DFT results

LDA predicts that Pt3Al (Cmmm) has an enthalpy of formation of -0.61 eV/atom. Experimentally, Pt3Al (P4/mbm) has a formation enthalpy of -280 kJ/mol (quoted from the de Boer 1988 and Pretorius 1991 compilations). LAK predicts that Hf4Pd2AgAu5 (I4mm) (I4mm chemical order, 10% hetero-pairs) (remark: doubtful: it includes the strain energy of another functional's geometry) has an enthalpy of formation of -0.51 eV/atom. r2SCAN gives Pb3Si4C5 (P3m1) an enthalpy of formation of 1.01 eV/atom. SevenNet-l3i5 (machine-learned potential) predicts that KTlZn2Bi2 (P-3m1) has an enthalpy of formation of -0.15 eV/atom. PBEsol gives NbCo2Al (P4/mmm) an enthalpy of formation of -0.38 eV/atom. PET-MAD-S 1.6 (machine-learned potential) predicts that Na2N2F (C2/m) has an enthalpy of formation of -1.23 eV/atom. r2SCAN predicts that Sc4Pt3Zn (P4/mmm) has an enthalpy of formation of -1.11 eV/atom. HSE06 gives CdTaNi2 (P4/mmm) an enthalpy of formation of -0.14 eV/atom. PET-OMAD-S+D3(BJ) (machine-learned potential) predicts that AlPSnS (P3m1) has an enthalpy of formation of -0.40 eV/atom. PET-OMat-S (machine-learned potential) predicts that Zr2Co2Li (Immm) has an enthalpy of formation of -0.17 eV/atom. PBEsol predicts that Ti10Mn8FeMo (I4/mmm) has an enthalpy of formation of -0.26 eV/atom. PET-OMat-S (machine-learned potential) predicts that FePt3 (P4/mmm) (remark: not the ground state) has an enthalpy of formation of -0.17 eV/atom. In experiments on FePt3 (Pm-3m), the formation enthalpy is -82.78 kJ/mol (high-temperature direct synthesis calorimetry). mBEEF predicts that MnRu2PtNi4 (P4/mmm) (remark: doubtful: it includes the strain energy of another functional's geometry) has an enthalpy of formation of 0.05 eV/atom. optB88-vdW predicts that Ni4AgGa (Cmmm) (remark: doubtful: it includes the strain energy of another functional's geometry) has an enthalpy of formation of -0.01 eV/atom. PBEsol predicts that copper carbodiimide (P6_3/mmc) has an enthalpy of formation of 0.36 eV/atom. PBEsol predicts that CrZrTaC3 (Imm2) has an enthalpy of formation of -0.40 eV/atom. r2SCAN predicts that MnFe6Ge6 (P6/mmm) has an enthalpy of formation of -0.06 eV/atom. HSE06 gives Nb2Cr3Ru (R-3m) (remark: doubtful: it includes the strain energy of another functional's geometry) an enthalpy of formation of 0.51 eV/atom. TPSS predicts that CoPt2Ni3Si6 (P4mm) (remark: doubtful: it includes the strain energy of another functional's geometry) has an enthalpy of formation of -0.49 eV/atom. PBEsol predicts that Sc8Au6ZnIn (C2/m) has an enthalpy of formation of -0.73 eV/atom. vdW-DF-cx gives Nb2Ti4Ta3 (P-3m1) (remark: doubtful: it includes the strain energy of another functional's geometry) an enthalpy of formation of 0.07 eV/atom. PBEsol gives Rh2CuAl3 (P4/mmm) an enthalpy of formation of -0.81 eV/atom. HSE06 predicts that Ag2HgSiSTe3 (Cm) has an enthalpy of formation of -0.25 eV/atom. PET-MAD-S 1.6 (machine-learned potential) predicts that C6H12S2 (P-1) (remark: doubtful: it includes the strain energy of another functional's geometry) has an enthalpy of formation of -0.12 eV/atom.